First-principles data

C4H5BrClN3 (space group P-1), +4.5% biaxial strain in the (001) plane by HSE06+D3 -> calculated min. direct gap 3.741 eV, total energy per atom referenced to zero strain 1.081 meV atom⁻¹, direction-averaged in-plane stress σ_ip (positive for tension) 0.441 GPa
hexagonal LiICl2 (space group P63/mmc), under 0.5 GPa pressure by LDA -> calculated min. direct gap 0.152 eV
trigonal Al3Ga2InAs6 (space group P3m1), -1.6% [11-20] uniaxial strain by DD-r2SCANH -> calculated min. direct gap 1.399 eV
tetragonal LuAsO4 (lutetium arsenate) (space group I41/amd) by HSE06 -> calculated min. direct gap 5.912 eV, median optical transition energy 12.45 eV
orthorhombic Cd3BaO4 (space group Cmmm), at the lattice parameters of BaSr3O4 by HSE06 (remark: doubtful) -> calculated min. direct gap 0.646 eV
orthorhombic AlInPAs (space group Pmm2), uniaxial strain ∥ [001]: +3%, transverse dimensions constant by r2SCAN+D3(BJ) -> calculated min. direct gap 1.361 eV
monoclinic PtSn3S2Se6 (space group P2/m) by r2SCAN+D3(BJ) -> calculated min. direct gap 0.811 eV
orthorhombic GaScYN3 (space group Imm2), under 7.5 GPa pressure by HSE06 -> calculated min. direct gap 2.732 eV
cubic TiSnBr6 (space group Fm-3m) by B3LYP -> calculated min. direct gap 2.488 eV, median optical transition energy 4.000 eV
monoclinic BaP2O6 (barium metaphosphate) (space group C2/c) by r²SCAN -> calculated min. direct gap 6.071 eV
monoclinic TiLi2Na2S2O2 (space group C2/m) by TASK -> calculated min. direct gap 0.831 eV
C18H10I2N2O4 (space group P21/c) by r2SCAN+D3(BJ) (remark: doubtful: it relaxed to a cell whose proportions differ from the given one's by over 8%) -> calculated min. direct gap 0.252 eV
tetragonal Li2RbTlTe2 (space group P4mm) by r²SCAN -> calculated min. direct gap 1.951 eV
6H-Ta2Ba4O9 (space group P63/m), under 4 GPa pressure by HSE06 -> calculated min. direct gap 5.375 eV
4H-tin disulfide (space group P63mc), -2% [11-20] uniaxial strain by HSE06+D3 -> calculated min. direct gap 2.540 eV, median optical transition energy 6.819 eV, total energy per atom referenced to zero strain 3.852 meV atom⁻¹, uniaxial stress σ (positive in tension) -2.624 GPa [experiment: unstrained SnS2 (CdI2 type (C6), P-3m1): smallest direct gap 2.88 eV (direct transition, optical absorption)]
triclinic C3H5NS2 (space group P-1), under 4.5 GPa pressure by PBE0 -> calculated min. direct gap 4.213 eV
tetragonal Al2CaSe2S2 (space group P-4) by GGA-PBEsol -> calculated min. direct gap 3.379 eV
orthorhombic B4BiAsSb2 (space group Amm2), ε_biax = +0.8% in the (001) plane by evGW0@r2SCAN -> calculated min. direct gap 0.990 eV, median optical transition energy 5.224 eV
orthorhombic PbCsI2Br (space group Pmmm) by HSE06@PBE -> calculated min. direct gap 2.920 eV
Sn2Ge5Se3Te4 (space group Cm), +3% biaxial strain in the (100) plane by TASK -> calculated min. direct gap 0.415 eV
triclinic C13H12N2O2 (space group P-1), under 1 GPa pressure by DSH -> calculated min. direct gap 5.160 eV
monoclinic SiO2 (silica) (space group P21/c), ε_biax = -1% in the (001) plane by HSE06 -> calculated min. direct gap 7.530 eV [experiment: unstrained SiO2 (P42/mnm): optical gap 8.75 eV (single crystal, 290 K, optical absorption threshold)]
C2H6Mg (space group P21/c), on the lattice of C2H6Zn by DD-RSH-CAM -> calculated min. direct gap 5.282 eV
CdO (space group Fm-3m), -1.6% biaxial strain in the (001) plane by HSE06 (remark: doubtful) -> calculated min. direct gap 2.210 eV [experiment: unstrained CdO (Fm-3m): smallest direct gap 2.2 eV]
tetragonal PdSr2H4 (space group I4/mmm) by r²SCAN -> calculated min. direct gap 1.451 eV
triclinic C3H3N7S3 (space group P-1) by revPBE0 -> calculated min. direct gap 2.479 eV
trigonal SrAt2 (strontium astatide) (space group P-3m1) by DD-RSH-CAM -> calculated min. direct gap 4.728 eV
rhombohedral SiI3 (hexaiododisilane) (space group R-3) by rev-vdW-DF2 -> calculated min. direct gap 2.592 eV
TlAg2AuS2 (space group C2/c) by r2SCANh -> calculated min. direct gap 1.934 eV
LiNbO3-type lithium tantalate, +2% [1-100] uniaxial strain by TASK -> calculated min. direct gap 4.838 eV [experiment: unstrained LiTaO3 (R3c): smallest direct gap 4.9 eV (298 K)]
Sn3Pb3S2Te4 (space group Pm) by LDA (remark: doubtful: the gap is so narrow that the bands may be crossed or inverted) -> calculated min. direct gap 0.049 eV
orthorhombic Na2SiSe3 (space group Cmc21), ε_biax = +1% in the (001) plane by HSE06 -> calculated min. direct gap 3.382 eV, m_h* (harmonic average over directions) 1.002 m_0, total energy per atom referenced to zero strain 0.582 meV atom⁻¹, direction-averaged in-plane stress σ_ip (positive for tension) 0.526 GPa